{"compound": "orthorhombic Ga₂AlN₂Sb", "space_group": "Imm2, orthorhombic", "method": "DFT-PBEsol", "lowest optical phonon at the zone centre (negative if imaginary) [cm⁻¹]": 45.32}
{"compound": "Ba2SrTi3O9", "space_group": "P-3m1", "system": "-2% uniaxial strain along [11-20]", "method": "MACE-MPA-0 (machine-learned potential)", "energy relative to the unstrained cell [meV/atom]": 4.547, "uniaxial stress, positive in tension [GPa]": -5.740}
{"compound": "BaSr3", "space_group": "Fm-3m", "method": "MACE-MPA-0 (machine-learned potential)", "shear modulus (Hill average) [GPa]": 4.36, "Young's modulus (Hill average) [GPa]": 11.57, "elastic constant C11 [GPa]": 12.06, "elastic constant C12 [GPa]": 10.61, "elastic constant C44 [GPa]": 11.32, "Poisson's ratio (Hill average)": 0.326}
{"compound": "CdSnF6", "space_group": "R-3", "system": "+4.5% biaxial strain in the (0001) plane", "method": "DFT-PBE", "lattice constant c [Å]": 14.34, "density [g/cm³]": 3.982, "mean distance to the nearest neighbour [Å]": 2.032, "shortest distance from Cd to its first shell of neighbours [Å]": 2.257, "longest distance from Cd to its first shell of neighbours [Å]": 2.257, "strain normal to the (0001) plane [%]": -2.816, "observed": "unstrained CdSnF6 (R-3): a = 5.37, c = 14.47 Å (diffraction)"}
{"compound": "rhombohedral SnSi₆C₇", "space_group": "R3m, rhombohedral", "method": "PET-MAD-S 1.6 (machine-learned potential)", "shear modulus (Hill average) [GPa]": 153.7, "Young's modulus (Hill average) [GPa]": 365.7, "elastic constant C11 [GPa]": 419.9, "elastic constant C12 [GPa]": 104.4, "elastic constant C13 [GPa]": 58.96, "elastic constant C33 [GPa]": 484.9}
{"compound": "beta-copper(I) chloride", "system": "under uniaxial strain of +1.6% in the [11̄00] direction", "method": "DFT-PBE", "hole mass (harmonic mean over directions) [m_e]": 0.896, "energy relative to the unstrained cell [meV/atom]": 0.485, "uniaxial stress, positive in tension [GPa]": 0.495, "observed": "unstrained CuCl (F-43m): hole mass = 1.8 m_e (from exciton reduced and total masses, exciton spectroscopy)"}
{"compound": "tetragonal PtCu₂Al₃", "space_group": "P4/mmm, tetragonal", "method": "revPBE", "remark": "doubtful: it includes the strain energy of another functional's geometry", "formation energy [eV/atom]": -0.41}
{"compound": "WS2", "space_group": "P63/mmc", "system": "+3% biaxial strain in the (0001) plane", "method": "PBE+D3(BJ)", "volume [Å³/atom]": 18.3, "observed": "unstrained WS2 (P63/mmc): volume = 17.68 Å³/atom (diffraction)"}
{"compound": "Si2N2O", "space_group": "Cmc21", "system": "+2% biaxial strain in the (100) plane, other dimensions held", "method": "PBE0@PBE", "computed smallest direct gap [eV]": 6.965}
{"compound": "ScIn3O6", "space_group": "R3", "system": "+2% uniaxial strain along [11-20]", "method": "MACE-MPA-0 (machine-learned potential)", "energy relative to the unstrained cell [meV/atom]": 2.936, "uniaxial stress, positive in tension [GPa]": 3.712}
{"compound": "TiSn3S4Se4", "space_group": "P3m1", "system": "-0.75% biaxial strain in the (0001) plane", "method": "PBE+D3(BJ)", "energy relative to the unstrained cell [meV/atom]": 1.218, "mean in-plane stress, positive in tension [GPa]": -1.066}
{"compound": "spinel zinc indate", "method": "MACE-MPA-0 (machine-learned potential)", "volume [Å³/atom]": 13.2}